According to r2SCAN+D4, ScBr3 (R-3) has a calculated density of 3.86 g/cm³ and a formation energy ΔE_cp relative to the most competing phases of -341 meV per atom. In experiments on it, the density is 3.914 g/cm³.
According to r2SCAN+rVV10, LiBeP (P4/nmm) has a volume per atom of 13 Å^3/atom. In the lab, it shows a volume of 13.15 Å³/atom (diffraction).
According to isotropic Eliashberg theory in PBEsol, LiTi2In3 (P4/mmm) has a T_c (isotropic Migdal–Eliashberg) of 0.0 K.
According to r2SCAN meta-GGA, LaBeB (P-6m2) has a formation energy from the elements of 0.0 eV per atom.